Crystal & Space group & Case & Functional & Remark & Result & experimental value \\
\hline
orthorhombic Cs$_4$Ge(P$_2$Se$_6$)$_2$ & Pca2$_1$, orthorhombic & - & optB88-vdW & - & cell volume per atom 32.0 Å^3/atom & volume 32.01 Å³/atom (293 K, diffraction) \\
β-pyrochlore KOs$_2$O$_6$ & - & - & r²SCAN & - & calculated bandgap 0.00 eV & band gap 0 eV (β-pyrochlore, a metal, no gap) \\
monoclinic LuCd$_4$O(BO$_3$)$_3$ & Cm, monoclinic & - & r2SCAN+rVV10 & - & cohesive energy (E$_c$) 5.46 eV atom⁻¹ & - \\
rhodochrosite (MnCO3) & R-3c & - & PBE+U & - & B$_0$ 95 GPa & bulk modulus 108 GPa (compression equation of state) \\
pyrophanite (manganese titanate) & R$\bar{3}$, rhombohedral & - & LDA & - & highest Γ-point phonon frequency including LO-TO splitting 642 1/cm & - \\
cubic HoIr$_2$ & Fd$\bar{3}$m, cubic & - & rev-vdW-DF2 & - & cell volume per atom 17.7 Å^3/atom & volume 17.51 Å³/atom (diffraction) \\
Heusler Ru$_2$VSi & - & - & r2SCAN+D3 & - & cell volume per atom 12.6 Å^3/atom & - \\
rock-salt CaSe & Fm-3m & - & PBEsol & of the electrons alone, at long wavelengths & optical refractive index 2.42; optical birefringence 0.000 & refractive index 2.274 (B1, at 589 nm) \\
B1 magnesium oxide & - & - & r²SCAN & - & electronic part of the relative permittivity (ε$_{el}$) 2.93 & electronic permittivity 2.964 (cubic) \\
CrB-type scandium monosilicide & - & - & r2SCAN+rVV10 & - & lattice parameter a 3.983 angstrom; cell length b 9.873 angstrom; c-axis length 3.657 angstrom & a = 3.988, b = 9.882, c = 3.659 Å (powder, experimental cell quoted from ICSD 42946, on the paper's own axes) \\
antifluorite magnesium plumbide & - & - & BLYP & - & B$_0$ 30 GPa & bulk modulus 38.6 GPa \\
tetragonal K$_2$ZnSn$_2$Se$_6$ & P4/ncc, tetragonal & - & PBE & - & formation enthalpy -0.73 eV atom⁻¹ & - \\
orthorhombic GdScS$_3$ & Pnma, orthorhombic & - & vdW-DF-cx & - & formation enthalpy -2.14 eV atom⁻¹ & - \\
chalcopyrite silver aluminum selenide & I$\bar{4}$2d, tetragonal & - & r²SCAN & - & cohesive energy (E$_c$) 3.62 eV atom⁻¹ & - \\
Y2C electride & R-3m & - & SCAN & - & cell volume per atom 23.1 Å^3/atom & volume 22.71 Å³/atom (diffraction) \\
β-sodium disulfide & P6$_3$/mmc, hexagonal & - & revTPSS & - & formation enthalpy -0.91 eV atom⁻¹ & formation enthalpy -398 kJ/mol (powder, 298.15 K, experimental value quoted from the National Bureau of Standards tables) \\
skutterudite CeOs$_4$P$_{12}$ & - & - & SCAN & - & formation enthalpy -0.69 eV atom⁻¹ & - \\
ZnSc$_2$S$_4$ thiospinel & - & - & rVV10 & - & lattice parameter a 10.563 angstrom & a = 10.481 Å (cubic spinel, powder X-ray diffraction) \\
alpha-boron suboxide & - & - & r2SCAN+rVV10 & - & B$_0$ 238 GPa & bulk modulus 181 GPa \\
CdIn2S4 & Fd-3m & on the r2SCAN structure & G0W0 from PBE & - & calculated bandgap 2.06 eV & band gap 2.3 eV (spinel) \\
monoclinic CsLaP$_4$O$_{12}$ & P2$_1$, monoclinic & - & revPBE+D3 & - & calculated bandgap 5.20 eV & - \\
monoclinic Bi$_7$O$_5$F$_{11}$ & C2, monoclinic & - & MS2 & - & cell volume per atom 14.8 Å^3/atom & volume 14.85 Å³/atom (293 K, diffraction) \\
orthorhombic BaHgS$_2$ & Pmc2$_1$, orthorhombic & - & RPBE & - & lattice parameter a 4.340 angstrom; cell length b 14.882 angstrom; c-axis length 7.573 angstrom & a = 4.217, b = 14.409, c = 7.335 Å (296 K, diffraction, on the paper's own axes) \\
inverse spinel NiFe2O4 & Imma & - & r2SCAN0 & - & cell volume per atom 10.2 Å^3/atom & - \\
rock salt lithium bromide & - & based on the r2SCAN crystal structure & HSE06 with spin-orbit coupling & - & calculated lowest direct bandgap 6.02 eV & band gap 7.6 eV \\
body-centered cubic silver phosphate & - & - & r2SCANh & - & lattice parameter a 6.014 angstrom & a = 6.01 Å (H2_1, diffraction) \\
Nd2Zr2O7 & Fd-3m & - & rVV10 & - & formation enthalpy -3.67 eV atom⁻¹ & formation enthalpy -967.24 kcal/mol (298 K) \\
half-Heusler yttrium platinum antimonide & - & - & revPBE & - & cell volume per atom 24.6 Å^3/atom & volume 23.05 Å³/atom (diffraction) \\
beta-LiAl & Fd-3m & - & revPBE+D3 & - & lattice parameter a 6.171 angstrom & a = 6.37 Å (δ, cubic) \\
1T-hafnium ditelluride & P$\bar{3}$m1, trigonal & - & AM05 & - & lattice parameter a 3.877 angstrom; c-axis length 6.884 angstrom & a = 3.95, c = 6.66 Å (hexagonal) \\
orthorhombic Ba$_2$YInSe$_5$ & Cmc2$_1$, orthorhombic & - & vdW-DF-cx & - & calculated lowest direct bandgap 1.05 eV & band gap 2.31 eV (powder, diffuse reflectance) \\
Nb$_2$CAs MAX phase & - & - & RPBE & - & B$_0$ 196 GPa & bulk modulus 224 GPa (295 K, synchrotron X-ray diffraction in a diamond anvil cell to 41 GPa) \\